First-principles data

compound	space group	case	theory	remark	result	experiment
ordered Hf<sub>0.5</sub>Ti<sub>0.5</sub>C	P4/mmm, #123	-	DFT-r2SCAN	-	computed band gap 0.00 eV	-
Al5PAs3Sb	Imm2	(010) surface, 6.1 Å film	PBE+D3(BJ)	doubtful: it includes the strain energy of another functional's geometry	surface energy γ 0.97 J/m²	-
HfZrSi2O8	I-4m2	-	HSE06@PBE	-	computed maximum gap around the Fermi energy 6.956 eV; computed electronic gap between occupied and empty levels 6.956 eV	-
CoAgAl<sub>2</sub>	P4/mmm, #123	(110) slab, 6.0 Å film	DFT (LDA)	-	magnetic moment 0.04 μB/atom	-
AgCuAl	Imm2, #44	(010) slab, 4.8 Å film	DFT-PBEsol	-	work function φ 4.30 eV	-
MnPdTe<sub>2</sub>	P-3m1, #164	-	DFT-PBEsol	-	magnetic moment 0.89 μB/atom	-
CoAl<sub>3</sub>	P4/mmm, #123	Vac<sub>Al</sub> (q = 0) defect (13-fold site), 32-atom cell, Co-rich	WC	doubtful: it includes the strain energy of another functional's geometry	energy of formation 1.78 eV	-
Na2PdC2	P-3m1	under -1.2% of biaxial strain in the (0001) plane (on the ordered crystal's own axes)	DFT-PBEsol	-	a 4.405 Å; cell length c 5.225 Å	unstrained Na2PdC2 (P-3m1): a = 4.464 Å (powder diffraction)
AlIn<sub>4</sub>Ga<sub>3</sub>N<sub>8</sub>	P-4, #81	-	MACE-MPA-0 (machine-learned potential)	-	bulk modulus K 133 GPa	-
TaSiC<sub>2</sub>	P6<sub>3</sub>mc, #186	Vac<sub>C</sub> (q = 0) defect (4-fold site), 32-atom cell	DFT-PBE	-	D(E) averaged from about 0.4 eV below to about 0.4 eV above E<sub>F</sub> 0.308 states/eV per atom	-
NaTaN<sub>2</sub>	R-3m, #166	Vac<sub>Na</sub> (q = 0) defect, 28-atom cell	DFT-r2SCAN	-	computed maximum gap around the Fermi energy 1.815 eV; computed electronic gap between occupied and empty levels 0.000 eV	-
Hg3SeTe2	P3m1	-	DFT-PBEsol	-	a 4.528 Å; cell length c 11.08 Å; theoretical density 7.901 g/cm3; mean nearest-neighbour (NN) spacing 2.740 Å; shortest interatomic distance 2.653 Å	-